compound  symmetry  case  theory  remark  result  measured
rock-salt TiC  Fm-3m  Cr substituting for Ti, 6.25% Cr  DFT (r2SCAN)  -  density of states within about 0.4 eV of the Fermi energy 0.269 states/eV per atom  -
Ba3Ti2PbO9  P-3m1, No. 164  point defect N_O (next to 2 Ti), site fraction 1/18  hybrid DFT (HSE06)  -  net spin magnetisation per cell 1 Bohr magnetons; maximum atom-resolved spin moment 0.784 Bohr magnetons  -
Zr3Pd4Sb2As2  I-42m, No. 121  -  PBEsol+DMFT  -  max. long-lived d moment (PM state) 0.012 Bohr magnetons; largest instantaneous d-electron local moment 0.806 Bohr magnetons  -
CaIr2B2  -  (010) film, about 9 Å thick, with Gd for the outermost Ca  DFT (PBEsol)  -  average distance from each atom to its closest neighbor 2.184 Å; thickness d from the bottommost to the topmost atom 7.803 Å; distance from a substituent to the closest unsubstituted atom of the slab 2.889 Å  -
Na2TlPO4  I-42m  (100) surface, 5.6 Å film  DFT (PBEsol)  -  ionization potential 5.44 eV  -
Nb15Rh  Pm-3m, No. 221  point defect Zr_Nb (site 4 of 4), site fraction 1/30  r2SCAN+SOC  -  density of states within about 0.4 eV of the Fermi energy 1.148 states/eV per atom  -
Hf4NbC2N3  Cm, No. 8  -  DFT (LDA)  -  density of states within about 0.4 eV of the Fermi energy 0.282 states/eV per atom  -
NiAu2Zn  P4mm, No. 99  (110) facet, d_slab = 8.1 Å  DFT (r2SCAN)  -  density of states within about 0.2 eV of the Fermi energy 0.460 states/eV per atom  -
1T-PtSe2  P-3m1, No. 164  point defect Na_Pt, site fraction 1/18  r2SCAN+rVV10  -  substitutional energy 0.92 eV  -
Ta5Sn  Cmmm, No. 65  -  hybrid DFT (HSE06)  doubtful: it includes the strain energy of another functional's geometry  enthalpy of formation -0.10 eV atom⁻¹  -
CoPdNi  C2/m, No. 12  -  DFT (r2SCAN)  -  net magnetization 1.02 Bohr magnetons per atom  -
Si4C3Sn  R3m, No. 160  -  PET-OMat-S (machine-learned potential)  -  cell volume per atom 14.0 A^3/atom  -
Sr6AsP2At3  C2/m, No. 12  -  DFT (PBEsol)  -  polycrystalline longitudinal elastic wave velocity v_l 3.268 km/s; speed of sound (shear waves, polycrystal) 1.889 km/s; Θ_D (elastic) 190.8 K  -
Ba3Ag4Sn2  C2/m  (010) surface, 9.6 Å film  DFT (PBEsol)  -  electron work function 3.28 eV  -
HfNiSi  R-3m, No. 166  -  hybrid DFT (HSE06)  -  calculated lowest direct band-gap energy E_dir 0.446 eV; hole effective mass m_h* harmonically averaged over directions 0.893 m_e  -
TaCu2  P6/mmm, No. 191  (11-20) facet, d_slab = 8.4 Å  EAM (force field)  -  surface energy σ 1.73 J/m²  -
Ba4MnTaO8  Cmmm, No. 65  -  DFT (r2SCAN)  -  maximum atom-resolved spin moment 3.717 Bohr magnetons  -
Rb2MgHF3  Immm, No. 71  (100) facet, d_slab = 6.1 Å  hybrid DFT (HSE06)  -  calculated band-gap energy 4.55 eV  -
CsTiTe2  C2/c, No. 15  (001) facet, d_slab = 8.8 Å  PET-OMat-S+D3(BJ) (machine-learned potential)  -  surface energy σ 0.61 J/m²  -
TlCl3  C2/m, No. 12  -  PET-OMat-S+D3(BJ) (machine-learned potential)  -  G_H 6.01 GPa; VRH Young's modulus 15.64 GPa; Hill-averaged Poisson ratio 0.301  -
Co2Pt2Ni3  C2/m  (100) surface, 8.0 Å film  DFT (PBEsol)  -  density of states within about 0.2 eV of the Fermi energy 1.291 states/eV per atom; DOS spin polarization near E_F -71.08 %; maximum atom-resolved spin moment 1.980 Bohr magnetons  -
Cu2GeS3  Imm2, No. 44  point defect Te_S (next to 2 Cu and 2 Ge), site fraction 1/15  hybrid DFT (HSE06)  doubtful: it includes the strain energy of another functional's geometry  substitutional energy 0.59 eV  -
Ni7Au2  P-31m, No. 162  neutral point defect Ni_Au, supercell of 27 atoms, under gold-rich conditions  DFT (LDA)  doubtful: it includes the strain energy of another functional's geometry  E_form -0.20 eV  -
Sr2Pt3PdAl4  P-4m2, No. 115  neutral point defect V_Pt (4-fold site), 30-atom supercell  HSEsol  -  density of states within about 0.4 eV of the Fermi energy 0.389 states/eV per atom  -
CaInF6  Fm-3m, No. 225  -  DFT (r2SCAN)  -  density of states within about 0.2 eV of the Fermi energy 1.757 states/eV per atom  -
Sc4PdNi2Ag  R-3m, No. 166  neutral point defect Sc_Pd, supercell size: 32 atoms, reference: pure elements  MACE-MPA-0 (machine-learned potential)  -  E_form 2.67 eV  -
HfZrAuAg  P4mm, No. 99  neutral point defect V_Hf, supercell size: 32 atoms, reference: pure elements  DFT (r2SCAN)  -  E_form 3.21 eV  -
Lu2Sc2Cu4O4Se3S  I4mm  -  DFT (PBEsol)  -  cell volume per atom 14.6 A^3/atom  -
CrMn2Ga  P4/mmm, No. 123  -  vdW-DF2  doubtful  net magnetization 0.64 Bohr magnetons per atom  -
Pd6InBi2  P-62m, No. 189  (10-10) facet, d_slab = 13.0 Å  DFT (r2SCAN)  -  average distance from each atom to its closest neighbor 2.714 Å; height difference between the highest and lowest nuclei in the film 11.10 Å; shortest interatomic contact 2.677 Å  -
Zn2Sn2PBiSb2  C2, No. 5  -  DFT (LDA)  doubtful: it includes the strain energy of another functional's geometry  ΔE_mix vs. C2 Zn2Sn2PSb3 and C2 Zn2Sn2PBi3 -2.568 meV/atom  -
SrAg2GeS4  I222, No. 23  point defect Na_Ag, site fraction 1/8  SG4  -  calculated width of the largest electronic gap close to E_F 0.547 eV; calculated gap between the highest occupied and lowest unoccupied levels 0.547 eV  undoped SrAg2GeS4 (tetragonal Ag2BaGeS4 type, I-42m): band gap = 1.73 eV (powder, diffuse reflectance)